Computed values

LDA run on RuCoGa₂ intermetallic (P4/mmm, #123) finished: cell parameter a = 2.911 Å, lattice parameter c = 5.762 Å, crystallographic density Dx = 10.18 g/cm^3, mean distance to the closest neighbouring atom = 2.496 Å, minimum atomic pair distance r_min = 2.480 Å
PBEsol run on PbSi5C6 (Cm), Ga substituting for Si (site 3 of 5), 1 in 10 finished: cell parameter a = 16.76 Å, length of lattice vector b = 3.171 Å, lattice parameter c = 5.561 Å, mean dopant-site bond length (CN = 4) = 2.032 Å, volumetric strain based on volume per atom = 1.252 %
PBE run on AlIn₂P₂As (Imm2, #44) finished: cell parameter a = 4.163 Å, length of lattice vector b = 12.42 Å, lattice parameter c = 5.882 Å, crystallographic density Dx = 4.296 g/cm^3, mean distance to the closest neighbouring atom = 2.465 Å, minimum atomic pair distance r_min = 2.380 Å
PBEsol run on NiCuAl₂ intermetallic (P4/mmm, #123), Ag_Cu, 25% Ag finished: cell parameter a = 2.903 Å, lattice parameter c = 6.002 Å, mean dopant-site bond length (CN = 8) = 2.648 Å, volumetric strain based on volume per atom = 3.054 %
PBEsol run on TiBiFe2O6 (R3) (remark: not the ground state) finished: cell parameter a = 5.291 Å, lattice parameter c = 14.19 Å
PBEsol run on GaAl7 (Cmmm), Si substituting for Ga, 1 in 4 finished: cell parameter a = 8.181 Å, length of lattice vector b = 11.25 Å, lattice parameter c = 2.814 Å, mean dopant-site bond length (CN = 12) = 2.823 Å, volumetric strain based on volume per atom = -0.634 %
PBE run on Ge₅C (P6̄2m, #189) finished: cell parameter a = 6.590 Å, lattice parameter c = 6.138 Å
PBE+D3(BJ) run on ordered In₀.₅Ga₀.₅Se₀.₅Te₀.₅ (R3m, #160) finished: cell parameter a = 4.059 Å, lattice parameter c = 24.85 Å, crystallographic density Dx = 5.494 g/cm^3, mean distance to the closest neighbouring atom = 2.646 Å, average interlayer spacing = 8.283 Å
PBEsol run on BaSi₂ (barium silicide) (Pnma, #62), P_Si (site 3 of 3), 1 in 16 finished: cell parameter a = 8.828 Å, length of lattice vector b = 6.633 Å, lattice parameter c = 11.40 Å, mean dopant-site bond length (CN = 3) = 2.338 Å, volumetric strain based on volume per atom = -0.787 %
PBEsol run on Zn (Cmcm, #63) finished: cell parameter a = 2.589 Å, length of lattice vector b = 4.512 Å, lattice parameter c = 4.889 Å, crystallographic density Dx = 7.604 g/cm^3, mean distance to the closest neighbouring atom = 2.589 Å, Zn–neighbour distance averaged over the 12 closest atoms = 2.732 Å [experiment: Zn (distorted hcp, P63/mmc): density = 7.13 g/cm³]
PBE run on Li5CuCl6 (P3m1), Cd substituting for Li (site 2 of 5), 1 in 15 finished: cell parameter a = 3.948 Å, lattice parameter c = 19.20 Å, mean dopant-site bond length (CN = 4) = 2.811 Å, volumetric strain based on volume per atom = 3.191 %
PBEsol run on CoPtSi2 (P21) finished: cell parameter a = 4.551 Å, length of lattice vector b = 4.640 Å, lattice parameter c = 4.712 Å, crystallographic density Dx = 10.36 g/cm^3, mean distance to the closest neighbouring atom = 2.352 Å, β angle of the conventional unit cell = 91.44 °
PBE run on ordered In₀.₅Ga₀.₅Se, Pb_In in a sheet, 1 in 9 finished: cell parameter a = 3.971 Å, thickness t measured between outermost atomic centres = 5.261 Å, mean dopant-site bond length (CN = 4) = 2.820 Å, relative change in area per atom = 1.335 %
PBE run on ordered Ge₁.₅Si₁.₅N₄ (P6̄, #174), Ce_Si, 1 in 6 finished: cell parameter a = 8.123 Å, lattice parameter c = 3.101 Å, mean dopant-site bond length (CN = 4) = 2.147 Å, volumetric strain based on volume per atom = 6.533 %
r²SCAN run on ordered CdSnAs₀.₅P₁.₅ (C2, #5), Zn_Cd, 1 in 8 finished: cell parameter a = 13.09 Å, length of lattice vector b = 5.936 Å, lattice parameter c = 5.962 Å, mean dopant-site bond length (CN = 4) = 2.450 Å, volumetric strain based on volume per atom = -1.449 %
PBEsol run on ordered Sn₀.₂Si₀.₃Ge₀.₅ (I4̄m2, #119) finished: cell parameter a = 4.078 Å, lattice parameter c = 28.89 Å
PBEsol run on Fe2B (I4/mcm) finished: cell parameter a = 4.984 Å, lattice parameter c = 4.156 Å [experiment: a = 5.11 Å]
r²SCAN run on Ti₃MoAl₈ intermetallic (Imm2, #44) finished: cell parameter a = 3.911 Å, length of lattice vector b = 3.934 Å, lattice parameter c = 24.15 Å
PBE run on ordered In₁.₅Al₀.₅O₃ (R3, #146), Pb_In (site 2 of 3), 1 in 12 finished: cell parameter a = 5.427 Å, lattice parameter c = 14.25 Å, mean dopant-site bond length (CN = 6) = 2.342 Å, volumetric strain based on volume per atom = 1.202 %
r²SCAN run on GeSi2C2Sn (P3m1), N substituting for C (next to 4 Si), 1 in 8 finished: cell parameter a = 3.575 Å, lattice parameter c = 8.601 Å, mean dopant-site bond length (CN = 4) = 2.080 Å, volumetric strain based on volume per atom = -0.282 %
PBEsol run on MgCd₂Te₃ (magnesium cadmium telluride) (Imm2, #44), Ga_Mg, 1 in 5 finished: cell parameter a = 4.574 Å, length of lattice vector b = 13.81 Å, lattice parameter c = 6.459 Å, mean dopant-site bond length (CN = 4) = 2.755 Å, volumetric strain based on volume per atom = 0.197 %
PBEsol run on InBi intermetallic (P4/nmm, #129) finished: cell parameter a = 4.884 Å, lattice parameter c = 4.910 Å, crystallographic density Dx = 9.179 g/cm^3, mean distance to the closest neighbouring atom = 3.113 Å, minimum atomic pair distance r_min = 3.113 Å [experiment: a = 5.015 Å (tetragonal PbO (B10) type, X-ray diffraction)]
PBE run on BaSrTi2O6 (Amm2), P substituting for O (site 3 of 3), 4.17% P finished: cell parameter a = 8.375 Å, length of lattice vector b = 5.676 Å, lattice parameter c = 5.709 Å, mean dopant-site bond length (CN = 2) = 2.393 Å, volumetric strain based on volume per atom = 5.138 %
PBE run on NbSi₂C₃ (R3, #146), P_C (site 2 of 4), 1 in 12 finished: cell parameter a = 5.559 Å, lattice parameter c = 16.37 Å, mean dopant-site bond length (CN = 4) = 2.317 Å, volumetric strain based on volume per atom = 4.146 %